We ran r²SCANh on Al2Cr3O12 (space group R-3) and found that its calculated min. direct gap is 3.53 eV, its crystal density is 2.84 g/cm^3 and its E_compound − E_competing phases is 21 meV atom⁻¹.
Experiment gives MoSi2 (I4/mmm) a volume of 13.42 Å³/atom (diffraction). When β-molybdenum disilicide is calculated with r²SCAN, the cell volume per atom is 13.3 Å³ per atom.
Measurements on ZrTe2 (P-3m1) find a formation enthalpy of -294.1 kJ/mol, or -1.016 eV/atom (powder, 298.15 K, fluorine combustion calorimetry). We ran r²SCAN+rVV10 on zirconium ditelluride (space group P-3c1) and found that its formation energy from the elements is -1.03 eV atom⁻¹.
When the manganese cobalt iridium silicide Mn5Co8Ir2Si5 (space group I4/m) (pair: Co Ir) is calculated with PET-OMATPES scaled to r²SCAN, in a cluster expansion on structures that the potential relaxed and DFT didn't, the order–disorder T_c (MLIP cluster expansion, rescaled to DFT) is 170 K, the complete disordering temperature (MLIP-based cluster expansion, scaled to DFT) is 180 K, the antisite defect fraction x_AS(1000 K) from a DFT-scaled MLFF cluster expansion is 80 % and the energy of ordering from an MLFF-trained cluster expansion scaled to density functional theory is 7 meV atom⁻¹.
When the silver mercury palladium fluoride Ag2Hg2PdF18 (space group P-3) is calculated with r²SCAN, the crystal density is 5.39 g/cm^3, the E_compound − E_competing phases is 17 meV atom⁻¹ and the atomization energy per atom is 2.31 eV atom⁻¹.
When the tantalum tungsten oxide TaWO5 (space group C2/c) is calculated with r²SCAN+U, the G is 106 GPa and the modulus of elasticity in tension is 275 GPa.
When TlZr7Hf3C9Sb (space group P-6m2) is calculated with r²SCAN, the formation energy from the elements is -0.94 eV atom⁻¹.
When CsSc3Te4 (space group R-3m) is calculated with r²SCAN+rVV10, the γ (most stable face and termination) is 0.45 J/m^2 and the work function of the most stable termination of the lowest-energy surface is 1.88 eV.